Q: What does DFT (PBEsol) give for lanthanum manganese aluminum oxide (La2MnAlO6) [P4/mmm, #123] (remark: doubtful)?
A: The largest spin moment on one atom is 3.129 μB.

Task: estimate the PET-OMat-S (machine-learned potential) result for intermetallic MnFe2Ni [C2/m, #12].
Answer: energy of formation 0.04 eV per atom

Task: estimate the rev-vdW-DF2 result for tin magnesium oxide (Sn2MgO3) [P4/nmm, #129] (biaxial ε_∥ = -2.25%, (001) plane).
Answer: volume 17.2 Å³ per atom

Task: estimate the MACE-MPA-0 (machine-learned potential) result for zinc-blende ZnSe [F-43m, #216] (uniaxially strained by +1% along [111]).
Answer: volume 23.9 Å³ per atom
Experimentally, unstrained ZnSe (F-43m) has a volume of 22.55 Å³/atom (diffraction).

Q: What does DFT (PBEsol) give for CaF2-type cobalt disilicide?
A: The volume is 12.5 Å³ per atom.
Measurements on it find a volume of 12.87 Å³/atom (diffraction).

Task: estimate the WC result for TaNbCN [P4/mmm, #123] (+2.4% biaxial strain in (100), no Poisson relaxation).
Answer: density of states within about 0.2 eV of the Fermi level 0.423 states/eV per atom and mean Fermi velocity 8.026 10⁵ m/s

Task: estimate the DFT (PBEsol) result for ZrMoO5 [Pmn21].
Answer: volume 14.3 Å³ per atom

Task: estimate the revPBE result for lead germanide (PbGe3) [C2/m, #12].
Answer: density of states within about 0.2 eV of the Fermi level 0.124 states/eV per atom

Q: What does optB88-vdW give for intermetallic MnFeCoSn [F-43m, #216]?
A: The net moment is 1.02 μB per atom.
In the lab, MnFeCoSn (F-43m) shows a saturation moment per atom of 1.025 μB (5 K, SQUID-VSM magnetometry).

Q: What does rigid-ion Morse (force field) give for magnesium zinc oxide (MgZn2O3) [R3, #146] (biaxial ε_∥ = +0.8%, (0001) plane)?
A: The energy relative to the unstrained cell is 0.702 meV/atom and the mean in-plane stress, positive in tension is 1.188 GPa.

Task: estimate the rev-vdW-DF2 result for lead zinc oxide (Pb2ZnO3) [P4mm, #99] (in the Sn2ZnO3 lattice).
Answer: calculated band gap 1.27 eV

Task: estimate the MACE-MPA-0 (machine-learned potential) result for tin zirconium germanide (Sn4ZrGe5) [R3m, #160].
Answer: bulk modulus 49 GPa